cubic TiPbO₃
functional: PBE
volume per atom: 12 Å³/atom
experiment: TiPbO3 (P4mm): volume = 12.62 Å³/atom (298 K, diffraction)

Fe₂BiAlO₆ (R3), +1.5% uniaxial strain along [0001]
functional: PET-OMat-S (machine-learned potential)
volume per atom: 12 Å³/atom

Ga₂PAs (P3m1)
functional: SevenNet-0 (machine-learned potential)
remark: without LO-TO splitting
top zone-centre optical mode: 334 cm^-1

TiKRbCl₆ (F-43m)
functional: PET-OMAD-S (machine-learned potential)
volume per atom: 26 Å³/atom